Crystal, Symmetry, System, observed, Method, Remark, Result
r-BN, R3m, "+2% biaxial strain in the (0001) plane, other dimensions held", "unstrained BN (rhombohedral, ABC stacking, R3m): highest zone-centre phonon = 1366 cm⁻¹ (powder, Raman spectroscopy)", r2SCAN+rVV10, without LO-TO splitting, highest-frequency Γ mode without LO–TO splitting 1256 cm⁻¹
hexagonal Sb2Te, P-3m1, +0.75% biaxial strain in the (10-10) plane, -, rVV10, -, mean atomic volume 34.0 Å3/atom
CdGeO5Zr, "C2/c, #15", -, -, GGA-PBEsol, -, m_e* 0.43 m_0
Au3Bi2KRb2, "R-3m, #166", at p = 2 GPa, -, DFT-LDA, -, calculated E_g 0.83 eV